## BiGe₂P₃ (Pnma), temperature: 300, bands: hse06, carriers: holes, doping: 19
perturbation theory (r2SCAN) results
high-frequency dielectric constant ε_∞ used in the AMSET calculation: 11.9

## AlH₄K (I4₁/a)
r2SCAN+rVV10 results
mean atomic volume: 15 Å³/atom
expt.: volume 15.62 Å³/atom (diffraction)

## HoCuS2 (P3m1)
HSE06 results
remark: 4f levels left out
calculated E_gap: 2.2 eV

## BaPdSb2 (Cmcm)
linear response in PBEsol results
electron-phonon coupling constant λ: 0.36

## TeZr₃ (I-4)
r2SCAN+rVV10 results
mean atomic volume: 23 Å³/atom

## AgCNS (C2/m)
r2SCAN+D4 results
enthalpy of formation: 0.3 eV atom⁻¹
expt.: AgCNS (C2/c): formation enthalpy 21 kcal/mol, or 0.228 eV/atom

## As₂Pd₂Rb (C2/m)
r2SCAN results
ρ_el-ph (T = 300 K, lowest-resistivity direction): 29.15 μΩ cm
resistivity anisotropy ρ_max/ρ_min: 72.84
phonon contribution to the resistivity at 77 K (Ziman formula, r2SCAN meta-GGA): 9.84 μΩ cm
temperature coefficient of the phonon-limited resistivity at 300 K in r2SCAN: 0.35 % per K
τ_Drude (300 K, r2SCAN): 9.2 fs
Drude plasma frequency calculated with r2SCAN: 3.21 eV

## CsSnBr2F (Cmcm)
r2SCAN results
mass density: 4.09 g/cm^3
energy above the lowest-energy combination of other phases: 109 meV per atom
cohesive energy E_c: 3.21 eV atom⁻¹

## AgBaCuLi₂Se₃ (Cmcm)
r2SCAN results
net magnetization: 0.0 μB/atom

## Ge₂LaOs₂ (I4/mmm)
linear response in PBEsol results
electron-phonon coupling constant λ: 0.36

## NY (P6₃/mmc), no spin
r2SCAN results
mass density: 4.98 g/cm^3
cohesive energy E_c: 6.31 eV atom⁻¹
expt.: NY (Fm-3m): density 5.89 g/cm³ (X-ray density), cohesive energy 1197 kJ/mol (heats of formation)

## HgNbO3 (C2/m)
HSE06 results
calculated E_gap: 3.6 eV

## Na₂O₄S (C2)
r2SCAN results
energy above the lowest-energy combination of other phases: 71 meV per atom

## H2O (Cmc21)
HSE06 results
calculated E_gap: 7.4 eV
expt.: H2O (ice, P63/mmc): optical gap 7.4 eV (ultraviolet absorption edge)

## MgS (R3m)
r2SCAN results
mass density: 2.06 g/cm^3
cohesive energy E_c: 3.98 eV atom⁻¹
expt.: MgS (Fm-3m): density 2.7 g/cm³, cohesive energy 739 kJ/mol, or 3.83 eV per atom (heats of formation)

## Zr3Nb2Ge3B (Cmcm)
r2SCAN results
enthalpy of formation: -0.8 eV atom⁻¹